First-principles data

According to DFT (PBEsol), Ni₃Rh (space group Pmmn) has a cell parameter a of 4.098 Å, a unit-cell parameter b of 5.043 Å, a lattice parameter c of 4.384 Å, a ρ of 10.23 g/cm^3 and a ⟨d_NN⟩ of 2.490 Å.
According to DFT (PBEsol), Pd₃Co₃Fe (space group Imm2) has a volume of 12.5 Å³/atom.
According to DFT (PBEsol), InMn₂Ti (space group P4/mmm) (remark: doubtful) has a volume of 14.3 Å³/atom.
According to DFT (r2SCAN), Ba₂P₂O₇ (space group C2/m) has an electron effective mass m* of 0.55 m₀.
According to r2SCAN-L, WMn2Ge (space group P4/mmm) (+1.5% biaxial strain in the (001) plane) has a volume of 13.0 Å³/atom.
At the GW (G₀W₀@r2SCAN) level, SNF (space group P-421c) shows a calculated electronic band gap of 5.94 eV.
According to PET-OMAD-S+D3(BJ) (machine-learned potential), C3H5N9 (space group P-1) has a volume of 9.5 Å³/atom. Experimentally, it has a volume of 9.92 Å³/atom (150 K, diffraction).
At the DFT (r2SCAN) level, Sn₃CdPb₂S₆ (space group C2/m) (remark: doubtful: it includes the strain energy of another functional's geometry) shows a formation energy from the elements of -0.54 eV/atom.
At the PBEsol+SOC level, Ni₃Co (space group P6̄m2) ((0001) plane strained biaxially by +1.5%) shows a calculated electronic band gap of 0.00 eV.
According to r2SCANh, Li3NbS2Se2 (space group Cmm2) (+1.6% biaxial strain in the (100) plane, other dimensions held) has a calculated minimum vertical band gap of 3.738 eV.
At the hybrid DFT (HSE06) level, monoclinic Ga2S3 (space group Cc) (+1.2% biaxial strain in the (001) plane) shows a cell parameter a of 11.41 Å, a unit-cell parameter b of 6.546 Å, a lattice parameter c of 7.062 Å, a ρ of 3.475 g/cm^3, a ⟨d_NN⟩ of 2.249 Å and a shortest bond length from Ga to its first coordination sphere of 2.204 Å. In the lab, Ga2S3 (Cc) shows a = 11.121, b = 6.409, c = 7.012 Å (powder, synchrotron X-ray diffraction, on the paper's own axes). In the lab, unstrained Ga2S3 (α, monoclinic, Cc) shows a density of 3.74 g/cm³.
According to HSE06+D3, C₄H₅NO₄S (space group P1̄) has a calculated minimum vertical band gap of 5.015 eV.
At the DFT (r2SCAN) level, LaBaP₂O₈ (space group P3̄m1) (lattice fixed to that of BaScP₂O₈) shows an electronic density of states near the Fermi level (within about 0.4 eV) of 0.708 states/eV per atom.
According to rev-vdW-DF2, GaSrSiH (space group P3m1) ((101̄0) plane strained biaxially by +1.2%) has a calculated electronic band gap of 0.40 eV.
At the rev-vdW-DF2 level, TiS2 (space group P63/mmc) shows a volume of 19.0 Å³/atom. In the lab, TiS2 (C2/m) shows a volume of 39.12 Å³/atom (diffraction).
At the MN12-SX level, Au₂PtSc (space group P4/mmm) shows an electronic density of states near the Fermi level (within about 0.2 eV) of 0.483 states/eV per atom and a ⟨v_F⟩ of 5.464 10⁵ m/s.
At the B3LYP level, Rb2KYF6 (space group Fm-3m) shows a calculated minimum vertical band gap of 8.348 eV and a median photon energy hν for optical transitions of 18.27 eV.
At the r2SCAN+D3(BJ) level, Sn₃VSe₈ (space group P3̄m1) shows a cell parameter a of 7.609 Å, a lattice parameter c of 5.880 Å, a ρ of 5.851 g/cm^3 and a ⟨d_NN⟩ of 2.617 Å.
At the DFT (PBEsol) level, Mo₂ZrHfN₄ (space group R3m) shows a volume of 10.7 Å³/atom.
At the DFT (r2SCAN) level, ordered YTe₀.₅S₀.₅ (space group P6₃/mmc) shows a cell parameter a of 4.055 Å, a lattice parameter c of 13.99 Å, a ρ of 5.625 g/cm^3, a ⟨d_NN⟩ of 2.839 Å and a min. NN distance for Y of 2.746 Å.
At the DFT (PBEsol) level, CaMnRhP2 (space group I-4m2) shows a calculated electronic band gap of 0.00 eV.
At the rVV10 level, BiUTe (space group P4/nmm) ((001) plane strained biaxially by +2%) shows a magnetic moment of 0.92 μB per atom. In the lab, unstrained BiUTe (P4/nmm) shows a saturation moment per atom of 0.7333 μB (single crystal, along c, 2 K, VSM magnetisation against field).
According to DFT (r2SCAN), BaSrRu2O6 (space group P3m1) has an electronic density of states near the Fermi level (within about 0.2 eV) of 0.695 states/eV per atom.
According to WC, VNaCs₂I₆ (space group P3̄m1) (remark: doubtful: the average over energy may be far from the value at the Fermi level itself, and can even change the other way) has an electronic density of states near the Fermi level (within about 0.2 eV) of 0.729 states/eV per atom.
According to Stillinger-Weber (force field), Cd₅Hg₃S₇Se (space group P3m1) has a Hill shear modulus of 32.91 GPa, a VRH Young's modulus of 83.96 GPa, a C11 of 109.0 GPa, a C12 of 41.04 GPa, a C13 of 37.02 GPa and a C33 of 113.3 GPa.
At the hybrid DFT (HSE06) level, ScTe (space group P6₃/mmc) ((101̄0) plane strained biaxially by +1.5%, remaining dimensions unchanged) shows an electronic density of states near the Fermi level (within about 0.2 eV) of 0.454 states/eV per atom, an elastic strain energy of 5.532 meV per atom and a half-trace of the in-plane stress tensor (compression negative) of 2.280 GPa.
At the SCAN level, ordered Ba₀.₈Ca₀.₂Te (space group R3̄m) shows a hole effective mass (harmonic mean over directions) of 0.500 m₀.
According to DFT (r2SCAN), CaPbMo2O8 (space group I-4) has a calculated minimum vertical band gap of 3.256 eV.
At the DFT (r2SCAN) level, Co₂Ni₅SiGe₃ (space group P3m1) (+5.4% [11̄00]/[112̄0] shear strain) shows an electronic density of states near the Fermi level (within about 0.4 eV) of 0.641 states/eV per atom, an elastic strain energy of 6.768 meV per atom and a τ_shear of 3.394 GPa.
At the PET-OMat-S (machine-learned potential) level, IrSi (space group P2₁/c) ((001) plane strained biaxially by +2.4%) shows an elastic strain energy of 15.10 meV per atom and a half-trace of the in-plane stress tensor (compression negative) of 6.874 GPa.
At the hybrid DFT (HSE06) level, Sc₂PBi (space group P6₃/mmc) shows a K_0 of 82 GPa.
According to DFT (PBEsol), a 2D sheet of Sn₃S₄Se₂ (biaxial strain ε_∥ = +1.5%) (remark: doubtful) has an electron effective mass m* of 0.36 m₀.